{"compound": "VTi2S2Se4", "space_group": "P3m1", "method": "r2SCAN+D3(BJ)", "calculated energy band gap [eV]": 0.0}
{"compound": "SnAuCu", "space_group": "I4/mmm", "method": "r2SCAN+SOC", "calculated energy band gap [eV]": 0.0}
{"compound": "chalcopyrite GaCuS2", "space_group": "I-42d", "method": "HSE06", "calculated energy band gap [eV]": 2.2, "experiment": "band gap 2.43 eV (chalcopyrite)"}
{"compound": "Co3GeTe4", "space_group": "I-42m", "system": "FM ordering", "method": "optPBE-vdW", "calculated energy band gap [eV]": 0.0}
{"compound": "ordered Ba0.5Ca0.5PdSi", "space_group": "P4mm", "method": "HSE06", "calculated energy band gap [eV]": 0.0}
{"compound": "ordered W0.5Mo0.5Se0.25Te1.75", "space_group": "P3m1", "system": "uniaxial strain ε = +2% along [1-100]", "method": "r2SCANh", "calculated energy band gap [eV]": 0.8}
{"compound": "C8H4N2", "space_group": "P21/c", "method": "HSE06+D3", "calculated energy band gap [eV]": 4.3}
{"compound": "W5NbTa2", "space_group": "Cmmm", "method": "MS2", "calculated energy band gap [eV]": 0.0}
{"compound": "PtU", "space_group": "Cmcm", "system": "+3.6% (001) biaxial strain", "method": "LDA", "calculated energy band gap [eV]": 0.0, "experiment": "unstrained PtU (phase not stated): band gap 0 eV (a metal, no gap)"}
{"compound": "ZrCdO3", "space_group": "R-3c", "method": "PBEsol", "calculated energy band gap [eV]": 2.5}
{"compound": "Au2ZnSiS3Te", "space_group": "Cm", "system": "on the lattice of Au2CdSiS3Te", "method": "HSE06", "calculated energy band gap [eV]": 1.0}
{"compound": "MgPbSn2Te4", "space_group": "P2/m", "method": "GW (G0W0 from r2SCAN)", "calculated energy band gap [eV]": 0.4}
{"compound": "C14H10N4O4", "space_group": "P-1", "method": "HSE06+D3", "calculated energy band gap [eV]": 4.3}
{"compound": "TaCs3O4", "space_group": "I-42m", "method": "r²SCAN", "calculated energy band gap [eV]": 3.6}
{"compound": "C5As4", "space_group": "R3c", "method": "LDA", "calculated energy band gap [eV]": 1.8}
{"compound": "CuIrN4", "space_group": "Cmmm", "method": "vdW-DF", "calculated energy band gap [eV]": 0.0}